{"formula": "Zr6BSb2", "sg": "P-62m", "xc": "DFT-PBEsol", "volume [Å^3/atom]": 20}
{"formula": "V2WMo2 intermetallic", "sg": "R-3m", "xc": "MACE-MPA-0 (machine-learned potential)", "volume [Å^3/atom]": 15}
{"formula": "Zr3Hf2TiPd6 intermetallic", "sg": "Cmmm", "xc": "DFT-r2SCAN", "volume [Å^3/atom]": 18}
{"formula": "BeCdSe2", "sg": "I-42d", "xc": "DFT-r2SCAN", "volume [Å^3/atom]": 22}
{"formula": "Ag2GaBO4", "sg": "I-4", "xc": "DFT-r2SCAN", "volume [Å^3/atom]": 11}
{"formula": "NbIr3 intermetallic", "sg": "R-3m", "xc": "SevenNet-0 (machine-learned potential)", "volume [Å^3/atom]": 15, "expt.": "NbIr3 (Pm-3m): volume = 14.72 Å³/atom (diffraction)"}
{"formula": "YPdAs2", "sg": "P4/nmm", "xc": "DFT-r2SCAN", "volume [Å^3/atom]": 20}
{"formula": "palladium silver gold antimonide (Pd2AgAuSb8)", "sg": "I4/mmm", "xc": "DFT-PBEsol", "volume [Å^3/atom]": 25}
{"formula": "RuIr3 intermetallic", "sg": "P4/mmm", "xc": "DFT-PBEsol", "volume [Å^3/atom]": 14}
{"formula": "terbium yttrium ruthenium oxide (Tb3Y2Ru2O12)", "sg": "C2/m", "xc": "DFT-PBEsol", "volume [Å^3/atom]": 13}
{"formula": "Hf4Ag3AuCu16 intermetallic", "sg": "P-43m", "xc": "DFT-PBEsol", "volume [Å^3/atom]": 13}
{"formula": "RuCoNiCu2Al5", "sg": "Amm2", "xc": "HSE12s", "volume [Å^3/atom]": 13}
{"formula": "cesium potassium lithium antimonide (CsKLiSb)", "sg": "P2_1/m", "xc": "DFT-r2SCAN", "volume [Å^3/atom]": 39}
{"formula": "barium magnesium sulfide (BaMg2S3)", "sg": "Immm", "xc": "DFT-PBEsol", "volume [Å^3/atom]": 23}
{"formula": "Ta3TiV6W2 intermetallic", "sg": "R3m", "xc": "DFT-HSE06", "volume [Å^3/atom]": 15}
{"formula": "LiMgSc8Ag2Zn4", "sg": "P2/m", "xc": "MACE-MPA-0 (machine-learned potential)", "volume [Å^3/atom]": 20}